Calculated properties

Formula & Space group & Case & Functional & Remark & Result & measured \\
\hline
tetragonal yttrium orthoniobate & I4$_1$md, tetragonal & - & PBE & - & ΔH$_f$ -3.1 eV per atom & - \\
rhombohedral lanthanum aluminum oxide & R3m, rhombohedral & - & PBE+D3(BJ) & - & crystallographic density D$_x$ 5.264 g cm⁻³; mean NN distance 2.097 Å; lattice constant a 3.471 Å; c 19.40 Å; ⟨d$_{NN}$⟩ (La site, 4-fold coordination) 2.208 Å & LaAlO3 (rhombohedral perovskite, R-3c): density = 6.51 g/cm³ \\
tetragonal ordered HfGe$_{0.5}$Si$_{0.5}$O$_4$ & I-4, tetragonal & - & HSE06@PBE & - & theoretical band-gap energy 6.4 eV & - \\
BaNiSTe & Pmm2 & - & PBEsol & - & ΔH$_f$ -1.0 eV per atom & - \\
orthorhombic ordered Hf$_{0.25}$Zr$_{0.75}$S$_2$ & Cmmm, orthorhombic & - & r2SCAN & - & mean atomic volume 20 Å3/atom & - \\
tetragonal LiCa$_2$LaTi$_4$O$_{12}$ & I4/mmm, tetragonal & at p = 8 GPa & PBE+U & doubtful & hole conductivity effective mass (directional harmonic mean) 1.855 m_0 & - \\
hexagonal ordered Mg$_{0.5}$Zn$_{0.5}$Se & P6$_3$mc, hexagonal & (0001) in-plane biaxial strain of +2.4% & PBE & - & mean atomic volume 26 Å3/atom & - \\
orthorhombic FePtPdNi & Pmmm, orthorhombic & - & BLYP & - & DOS within ~0.2 eV of E$_F$ 0.956 states/eV per atom; average v$_F$ 3.012 10⁵ m/s; spin polarization ratio near the Fermi energy -58.41 %; max. atomic spin moment m$_s$ 3.109 μB & - \\
cubic SrTiO3 & Pm-3m & -1.2% uniaxial strain along [111] & LDA & - & E$_{strain}$ 1.658 meV/atom; σ (uniaxial, tension positive) -3.622 GPa & - \\
Al2ScInN4 & P2/m & +0.8% uniaxial strain along [001] & SCAN & - & E$_{strain}$ 0.743 meV/atom; σ (uniaxial, tension positive) 3.312 GPa & - \\
tetragonal PdNiZn$_2$ & P4/mmm, tetragonal & ε = +1.6% along [110], all other strain components zero & PBEsol & - & DOS within ~0.2 eV of E$_F$ 0.416 states/eV per atom; average v$_F$ 5.776 10⁵ m/s & - \\
orthorhombic ordered Mg$_{0.5}$Zn$_{0.5}$O & Pmc2$_1$, orthorhombic & - & LDA & - & bulk elastic modulus 142 GPa & - \\
orthorhombic CuAl$_3$ & Cmmm, orthorhombic & - & PBE & - & DOS within ~0.2 eV of E$_F$ 0.347 states/eV per atom; average v$_F$ 11.38 10⁵ m/s; isotropic shear modulus μ (Hill approximation) 39.98 GPa; Young's modulus E in the Hill approximation 104.9 GPa; VRH Poisson's ratio 0.312; aggregate compressional wave velocity V$_P$ 6.088 km/s & - \\
BiNiO2S & P4mm & - & HSEsol & - & max. atomic spin moment m$_s$ 1.256 μB & - \\
Sr2BiTaO6 & P4/mmm & at 12 GPa & PBE & - & volume change -7.899 % & - \\
β-tin(IV) nitride & - & - & PET-OMat-S (machine-learned potential) & - & min. optical phonon freq. at Γ (imag. as negative) -148.8 cm-1 & - \\
Rh2O3(II)-type aluminium oxide & - & - & LAK & - & theoretical band-gap energy 6.8 eV & Al2O3 (phase not stated): band gap = 8.8 eV \\
hexagonal strontium zirconium selenide & P6$_3$/mmc, hexagonal & at p = 1 GPa & r2SCAN & - & volume change -2.281 % & - \\
osbornite (titanium mononitride) & - & (001) in-plane biaxial strain of -1.5% & PBEsol & - & DOS within ~0.2 eV of E$_F$ 0.390 states/eV per atom; average v$_F$ 7.477 10⁵ m/s; E$_{strain}$ 9.456 meV/atom; average in-plane stress (tensile positive) -11.58 GPa & - \\
rhombohedral GaAlO$_3$ & R3c, rhombohedral & - & GLLB-SC & - & hole conductivity effective mass (directional harmonic mean) 1.789 m_0 & - \\
orthorhombic In$_2$AuGaP$_4$ & Pmm2, orthorhombic & (100) in-plane biaxial strain of -1.2% & PET-MAD-S 1.6 (machine-learned potential) & - & mean atomic volume 23 Å3/atom & - \\
orthorhombic manganese monoarsenide & Pnma, orthorhombic & - & PBEsol & - & DOS within ~0.4 eV of E$_F$ 0.624 states/eV per atom; spin polarization ratio near the Fermi energy -40.45 %; max. atomic spin moment m$_s$ 1.705 μB & MnAs (NiAs type, P63/mmc): ordered moment = 3.4 μB (for Mn) \\
hexagonal ordered W$_{0.5}$Mo$_{0.5}$S$_2$ & P-6m2, hexagonal & - & PBE0 & - & theoretical band-gap energy 2.2 eV & W0.5Mo0.5S2 (alloy, P63/mmc): band gap = 1.4 eV (photoluminescence at ambient conditions) \\
rhombohedral ordered InP$_{0.875}$As$_{0.125}$ & R3, rhombohedral & ε_[0001] = -2.4%, uniaxial & PBEsol & - & E$_{strain}$ 4.011 meV/atom; σ (uniaxial, tension positive) -2.159 GPa & - \\
BiFeO3 & R3c & -1% biaxial strain in the (0001) plane & PBEsol & not the ground state & total magnetic moment per atom 0.6 μB/atom & BiFeO3 (perovskite): saturation moment per atom = 0.01 μB (in a saturating field, 5 K, weak ferromagnetism of canted antiferromagnet, epitaxial film, SQUID magnetometry) \\
Cr4GaTlC2 & P-6m2 & - & PBEsol & - & crystallographic density D$_x$ 8.960 g cm⁻³; mean NN distance 2.155 Å; lattice constant a 2.928 Å; c 12.63 Å; ⟨d$_{NN}$⟩ (Tl site, 12-fold coordination) 2.903 Å & - \\
cubic K$_2$AgLuCl$_6$ & Fm-3m, cubic & at p = 1 GPa & HSE06+D3(BJ)-ATM & - & theoretical band-gap energy 5.0 eV & - \\
hexagonal molybdenum monophosphide & - & (0001) in-plane biaxial strain of -1.5% & PBE & without LO-TO splitting & ω$_{max}$(Γ) 408 cm-1 & unstrained MoP (P-6m2): highest zone-centre phonon = 409 cm⁻¹ (single crystal, Raman at room temperature) \\
ZrSSe & C2/m & - & PBE+D3(BJ) & - & shortest Se–X distance (X in the first shell) 2.677 Å; longest center-to-vertex distance in the Se coordination polyhedron 2.698 Å & - \\
trigonal platinum ditelluride & P-3m1, trigonal & at p = 1.5 GPa & PBE+D3(BJ) & - & mean atomic volume 24 Å3/atom & PtTe2 (P-3m1) at ambient pressure: volume = 24.43 Å³/atom (diffraction) \\
rhombohedral Li$_2$MnTi$_3$O$_8$ & R-3m, rhombohedral & - & r2SCAN & - & total magnetic moment per atom 0.0 μB/atom & - \\
rock-salt CaSe & Fm-3m & - & LDA & - & electron effective mass 0.36 m_0 & - \\